DFT results

At the r²SCAN+D3(BJ) level, P substituting for Se in ZrSe2 (C2/m) (1 in 24) shows a lattice constant a of 6.533 Å, a lattice constant b of 3.787 Å, a lattice constant c of 6.642 Å, a mean distance from the doped site to its 3 nearest neighbours of 2.536 Å and a change in volume per atom of -1.249 %.
According to PBEsol, a neutral Mn vacancy (site 1 of 5) in TiMn3 (P3m1) (36-atom cell) has a mean outward shift of the defect site's first shell of neighbours of -0.008 Å and a largest shift of a host atom of 0.132 Å.
At the PBEsol level, Mo substituting for In in In2Si2O7 (C2/m) (1 in 6) shows a substitution energy of 1.3 eV.
According to PBEsol, a (110) film of Sr2Ni3 (about 9 Å thick, with Ba for the outermost Sr) has a work function of 2.6 eV.
At the PBEsol+DMFT level, the (010) surface of Hf6VZn5 (Cmmm) (6.9 Å film) shows a largest lasting moment of a d shell in the paramagnet of 0.318 μB, a largest instantaneous moment of a d shell of 1.825 μB and a mass enhancement of the quasiparticles of 1.035.
At the PET-MAD-S 1.6 (machine-learned potential) level, KPbF2Br(110) surface (Cmcm, no. 63) (10.8 Å film) shows a surface energy of 0.3 J/m².
According to r2SCAN, As replacing N (site 2 of 3) in α-P3N5 (C2/c, no. 15) (1 in 20) has a substitution energy of 3.9 eV.
According to r2SCAN, W substituting for Hf in ScHfPt4In2 (P-6m2) (1 in 4) has a substitution energy of 3.6 eV.
According to r²SCAN+D3(BJ), As substituting for Te in Sc2GeTe (R-3m) (1 in 7) has a substitution energy of 0.4 eV.
At the HSE12s level, a neutral O interstitial in Rh3Zn (I4/mmm) (32-atom cell) shows a density of states within about 0.4 eV of the Fermi level of 0.515 states/eV per atom.
At the HSE06 level, CsNaTlBi (R3m, no. 160) shows a volume of 42 Å³ per atom.
At the HSE06 level, a neutral Au-on-Cs antisite defect (site 1 of 3) in ordered Cs1.5Rb0.5AuP (Pm, no. 6) (32-atom cell) shows a theoretical widest gap near the Fermi level of 1.334 eV and a theoretical gap between filled and empty levels of 1.334 eV.
At the PBEsol level, Zr substituting for Hf (next to 2 Au, 6 Hf and 5 Zn) in Hf4AuZn3 (Pmm2) (1 in 16) shows a density of states within about 0.4 eV of the Fermi level of 0.880 states/eV per atom.
According to r²SCAN+D3(BJ), ordered ZrIBr0.75Cl0.25 (P1, no. 1) (remark: doubtful) has a mean electron effective mass of 0.88 electron masses.
At the r2SCAN level, a neutral Ni vacancy (site 5 of 5) in MnNi14Sn (P4/mmm, no. 123) (32-atom cell, from the pure elements) (remark: doubtful) shows a formation energy of 1.3 eV.
According to EV93, the (010) surface of Cr5Fe3 (Cmmm) (5.9 Å film) (remark: doubtful) has a density of states within about 0.2 eV of the Fermi level of 1.022 states/eV per atom, a spin polarisation near the Fermi level of -22.65 % and a largest spin moment on one atom of 2.559 μB.
According to HSE06, Cs2CdGeSO3 (P1, no. 1) (remark: doubtful) has a hole mass (harmonic mean over directions) of 2.724 m_e.
At the HSE06 level, AgCu7 (P4/mmm, no. 123) shows a theoretical band gap of 0.0 eV.
At the SevenNet-l3i5 (machine-learned potential) level, a neutral Ta vacancy in Ta2Nb5 (C2/m) (28-atom cell, Nb-rich) shows a formation energy of 2.7 eV.
According to r²SCAN+D3(BJ), In substituting for Tc in SrTcO3 (C2/m) (1 in 6) (remark: doubtful: the cell isn't fully relaxed) has a substitution energy of 2.7 eV.
At the optB88-vdW level, the (001) surface of Nb2VC2 (C2/m) (5.5 Å film) shows a theoretical band gap of 0.0 eV.
According to r2SCAN, RbO2(010) surface (C2/c, no. 15) (6.8 Å film) has a surface energy of 0.2 J/m².
At the rVV10 level, zinc-blende MgS shows a bulk modulus of 57 GPa. When MgS (Fm-3m) is measured, the bulk modulus is 78.9 GPa (powder, high-pressure equation of state).
At the HSE06 level, Fe substituting for V in UV2O6 (P-31m) (1 in 6) shows a net spin moment of the cell of 15 μB and a largest spin moment on one atom of 4.043 μB.
At the SG4 level, LaIrRhSb2 (P4/nmm) shows a density of states within about 0.4 eV of the Fermi level of 0.642 states/eV per atom.
At the MACE-MPA-0 (machine-learned potential) level, Hf replacing Mo in Nb2MoCu (P4/mmm, no. 123) (1 in 8) shows a substitution energy of 0.4 eV.
According to OFR2, Sc substituting for Zr in 1T-ZrTe2 (P-3m1) (1 in 9) has a density of states within about 0.4 eV of the Fermi level of 0.246 states/eV per atom.
According to r²SCAN+rVV10, a neutral As-on-Pd antisite defect (14-fold site) in Pd3As (P1, no. 1) (32-atom cell) has a density of states within about 0.4 eV of the Fermi level of 0.395 states/eV per atom.
At the optB88-vdW level, ScZr3Cu4(110) surface (P4/mmm, no. 123) (4.5 Å film) shows a work function of 3.6 eV.
According to r2SCAN, a neutral interstitial H atom in GeSi13 (R3, no. 146) (28-atom cell) has a largest shift of a host atom of 0.469 Å.
At the r2SCAN level, a neutral As vacancy in Ba2GaAsO (P-1, no. 2) (30-atom cell, from the pure elements) shows a formation energy of 3.3 eV.
At the r2SCAN level, KIrF6(11-20) surface (R-3m, no. 166) (7.6 Å film) shows an ionization potential of 7.4 eV.